Calculated properties

Task: estimate the PBEsol result for InGaNSb (P3m1).
Answer: density of states within about 0.2 eV of the Fermi level 0.202 states/eV per atom

Q: What does PBE give for Cd₂AsCl (P3m1) (under biaxial strain of -1.2% in the (0001) plane)?
A: The strain normal to the (0001) plane is 1.263 %.

Q: What does PBE give for Mo₆Fe₄Co₂B (Fd3̄m)?
A: The net magnetic moment is 0.08 μB per atom.

Task: estimate the PBEsol result for WSi₃O₈ (C2).
Answer: formation energy -2.38 eV per atom

Task: estimate the optB88-vdW result for CoNi6Cu (P4/mmm) (+1.6% uniaxial strain along [001], other dimensions held).
Answer: computed band gap 0.00 eV

Q: What does PET-OMAD-S+D3(BJ) (machine-learned potential) give for YScGa₂N₄ (R3̄m)?
A: The formation energy is -1.13 eV per atom.

Task: estimate the r2SCAN result for cubic BaFeO3 (Pm-3m) (-0.5% biaxial strain in the (001) plane).
Answer: net magnetic moment 0.79 μB per atom
As measured, unstrained BaFeO3 (cubic perovskite, Pm-3m) has a saturation moment per atom of 0.7 μB (powder, in a saturating field, magnetisation).

Q: What does PBEsol give for Ni₄GeSi₃ (Pm) (shear strain of +1.5% between the [100] and [001] directions)?
A: The density of states within about 0.2 eV of the Fermi level is 0.301 states/eV per atom.

Task: estimate the HSE06 result for SnO₂ (P4₂/nmc).
Answer: computed band gap 2.16 eV
In the lab, SnO2 (P42/mnm) shows a band gap of 3.5 eV (n-type electrode).

Task: estimate the r2SCAN result for In3GaSe4 (I422) (at 0.5 GPa).
Answer: lattice constant a 7.949 Å, lattice constant c 6.772 Å, density 5.666 g/cm³ and mean distance to the nearest neighbour 2.808 Å

Task: estimate the PBEsol result for Ta₃AlC₂ MAX phase.
Answer: formation energy -0.64 eV per atom

Task: estimate the PBE+D3 result for Li3Ga (Fm-3m).
Answer: volume 15.0 Å³ per atom